Simulation summary

mBJ run on C4Cs4PdPt (P-3m1) finished: calculated smallest direct gap = 1.746 eV
hybrid DFT (HSE06) run on K2PbSnICl5 (Pmmm) finished: calculated smallest direct gap = 1.808 eV
DFT (r2SCAN) run on rock-salt BrLi (Fm-3m) finished: calculated smallest direct gap = 5.995 eV [experiment: band gap = 7.6 eV]
HSE06+D3(BJ)-ATM run on Zr2N2O (P21/m), started as P-1 finished: calculated smallest direct gap = 2.530 eV
DFT (r2SCAN) run on FK2Te2Y (Cmmm) finished: calculated smallest direct gap = 1.800 eV
HSEsol run on wurtzite MgSe (P63mc), [0001], [11-20] shear strain component = +5.4% finished: calculated smallest direct gap = 3.424 eV [experiment: unstrained MgSe (zincblende, F-43m): band gap = 4.0 eV]
PBE0@PBE run on Hf2S2Se4Zr (Cm), 2 GPa finished: calculated smallest direct gap = 2.128 eV
GW (G₀W₀@PBE) run on rutile HfO2, +1.5% isotropic strain within the (001) plane finished: calculated smallest direct gap = 5.303 eV [experiment: unstrained HfO2 (monoclinic, P21/c): smallest direct gap = 5.61 eV (powder, 300 K, diffuse reflectance)]
GW (G₀W₀@PBE) run on cubic BaO3Ti (Pm-3m), [001], [110] shear strain component = +2.25% finished: calculated smallest direct gap = 3.043 eV [experiment: unstrained BaO3Ti (Pm-3m): band gap = 3.41 eV (thermal gap from high-temperature equilibrium conductivity (above 600 C), conductivity minimum vs PO2)]
DFT-LDA run on PtP2 (Pa-3), on the lattice of PtAs2 finished: calculated smallest direct gap = 1.026 eV
hybrid DFT (HSE06) run on BaHf2O6Sr (Cmmm), at the lattice parameters of SrBaTi2O6 finished: calculated smallest direct gap = 5.398 eV
hybrid DFT (HSE06) run on vacancy-ordered double perovskite Cl6Cs2Ti finished: calculated smallest direct gap = 3.658 eV
GFN1-xTB (tight binding) run on S3Se5W4 (Pm) finished: calculated smallest direct gap = 1.618 eV
HSE03 run on CSn (P3m1) finished: calculated smallest direct gap = 1.461 eV
r2SCAN+rVV10 run on BaLa3Sb3S (P-6m2) finished: calculated smallest direct gap = 1.365 eV
DFT (PBE) run on CsAuSe (Cmcm), +3.6% uniaxial strain along [100], other dimensions held finished: calculated smallest direct gap = 1.845 eV